| Formula | Symmetry | System | Theory | Result | observed |
|---|---|---|---|---|---|
| Li7BiSe2 | #71 | - | r2SCAN meta-GGA | ρ_calc 3.70 g/cc; energy above the convex hull of competing phases 89 meV/atom; cohesive energy 2.86 eV per atom | - |
| NiIrSb2 | #164 | - | r2SCAN meta-GGA | shear modulus μ 57 GPa; E-modulus 152 GPa | - |
| MnOs2 | #63 | - | r2SCAN meta-GGA | site magnetic moment (max.) 2.91 μ_B; μ0M 0.00 T; abs((N_↑ − N_↓)/(N_↑ + N_↓)) at EF 0.00 %; energy of the lowest non-ferromagnetic order relative to the ferromagnetic state -172 meV per magnetic atom | - |
| Mg3TeSe2 | P-3m1 | - | r2SCAN meta-GGA | average volume per atom 22.4 Å3/atom | - |
| Fe2Co | #164 | - | r2SCAN meta-GGA | enthalpy of formation -0.17 eV per atom | - |
| tantalum(V) oxide | #87 | - | r2SCAN meta-GGA | enthalpy of formation -3.06 eV per atom | Ta2O5 (phase not stated): formation enthalpy = -489 kcal/mol (298 K) |
| low-temperature monoclinic barium bismuth oxide | #14 | - | r2SCAN meta-GGA | enthalpy of formation -2.00 eV per atom | - |
| barium bismuth titanate | #1 | - | r2SCAN meta-GGA | lowest formation energy of an AB + BA antisite defect pair -0.35 eV | - |
| Mg2BN2Cl | #187 | - | r2SCAN+rVV10 | average volume per atom 14.8 Å3/atom | Mg2BN2Cl (Pbca): volume = 14.26 Å³/atom (diffraction) |
| Hf3Ni2Ge3 | #63 | - | r2SCAN meta-GGA | average volume per atom 15.9 Å3/atom | - |
| AgVF6 | #12 | - | r2SCAN meta-GGA | ρ_calc 3.93 g/cc; energy above the convex hull of competing phases 9 meV/atom; cohesive energy 4.15 eV per atom | - |
| CsTlMgSnO4 | P21 | - | HSE06 hybrid DFT | enthalpy of formation -1.63 eV per atom | - |
| (1 0 1)-oriented Ba2ZnP2 surface | #72 | - | r2SCAN meta-GGA | surface energy σ 0.56 J m⁻² | - |
| (11-22)-oriented Sc2Co3Si surface | #194 | - | r2SCAN meta-GGA | surface energy σ 2.06 J m⁻² | - |
| Heusler AgAuZn2 | - | - | r2SCAN meta-GGA | enthalpy of formation -0.16 eV per atom | - |
| NaLaSb2O7 | Imma | - | r2SCAN meta-GGA | B0 149 GPa | - |
| tungstic oxide | #164 | - | r2SCAN meta-GGA | ρ_calc 6.74 g/cc; energy above the convex hull of competing phases 7 meV/atom; cohesive energy 6.43 eV per atom | WO3 (P21/c): cohesive energy = 2439.8 kJ/mol, or 6.3217 eV per atom (enthalpy of atomisation at 298.15 K); WO3 (monoclinic, P21/c): density = 7.2 g/cm³ |
| (1 0 3)-oriented RuIr2Ga4Sn surface | #118 | - | r2SCAN meta-GGA | surface energy σ 1.37 J m⁻² | - |
| CuMg30AlTi8N32 | #1 | - | r2SCANh | ρ_calc 3.25 g/cc; energy above the convex hull of competing phases 63 meV/atom | - |
| Ti3Co4Ga | #166 | - | r2SCAN meta-GGA | average volume per atom 12.8 Å3/atom | - |
| Lu2Be2SiO7 | P-421m | - | r2SCAN meta-GGA | enthalpy of formation -3.41 eV per atom | - |
| Ba2MgH6 | #225 | Cs on the Ba site | derived from HSE06, and from the study of a defect (r2SCAN+rVV10, against HSE06's band edges) | energy distance of the dopant acceptor level from the valence or conduction band edge, whichever is closer 1.32 eV | - |
| Ti6Ta2C7 | Fm-3m | - | r2SCAN meta-GGA | ρ_calc 7.32 g/cc; energy above the convex hull of competing phases 8 meV/atom; cohesive energy 7.43 eV per atom; density of states at the Fermi energy 0.38 per eV per atom | - |
| Ra2ZrTaO6 | #225 | - | r2SCAN meta-GGA | shear modulus μ 98 GPa; E-modulus 246 GPa | - |